triclinic In8Rh(PF6)7F6 (space group No. 1) by HSE06 -> calculated band gap 1.94 eV
tetragonal Zn3BeO4 (space group No. 121) by r2SCAN+rVV10 -> calculated band gap 2.11 eV
Y5Sb3 (space group P63/mcm) by r2SCAN (remark: the magnetic order is undecided) -> max. atomic moment 0.26 Bohr magnetons, magnetic polarization J 0.07 T, Fermi-level spin polarization magnitude 13 %, energy change from FM to the most stable non-FM ordering 1 meV per magnetic atom
(112) tetragonal FePd6Au surface (space group No. 123) by r2SCAN -> γ_surf 1.48 J/m2
ZnMo2O4 (space group Ima2), (110) surface by r2SCAN -> r2SCAN molecular adsorption energy of NH3 -1.59 eV
Ta4AlC3 MAX phase by PBEsol -> magnetization M 0.00 Bohr magnetons per atom
orthorhombic Cs2Pd3S4 (space group No. 69) by r2SCAN+rVV10 -> mean atomic volume 25.9 Å³/atom [observed: Cs2Pd3S4 (C2/m): volume = 25.94 Å³/atom (diffraction)]
orthorhombic potassium tetraselenotungstate (space group No. 62) by DD-r2SCANH with spin-orbit coupling -> calculated band gap 2.36 eV
orthorhombic Sn2(BF4)F3 (space group No. 62) by G0W0 with spin-orbit coupling -> calculated band gap 7.32 eV
(112) tetragonal Hf3Cu4 surface (space group No. 139) by r2SCAN -> γ_surf 2.00 J/m2
monoclinic MgSb4Se7 (space group No. 12) by r2SCAN+rVV10 -> magnetization M 0.00 Bohr magnetons per atom
CoOs2B2 (space group P4/mbm), (201) surface by RPBE -> H adsorption energy (RPBE) -0.39 eV, S adsorption energy (RPBE) -1.61 eV, ΔE_H* − ΔE_S* (RPBE) 1.23 eV
(111) Laves phase CsBi2 surface (space group No. 227) by r2SCAN+rVV10 -> γ_surf 0.33 J/m2
SrCaGe (space group Pnma), face: (1 0 0) by a search for surface states (r2SCAN) -> calculated energy range of the band gap covered by surface states 0.13 eV, calculated intrusion of filled surface bands into the bulk gap 0.02 eV, calculated intrusion of empty surface bands into the bulk gap 0.11 eV
(110) monoclinic Cs8Hg7TiH8F48 surface (space group No. 8) by r2SCAN -> γ_surf 0.21 J/m2
SrNiSi3 (space group I4mm) by r2SCAN -> area fraction of {001} facets in the Wulff shape 0.9 %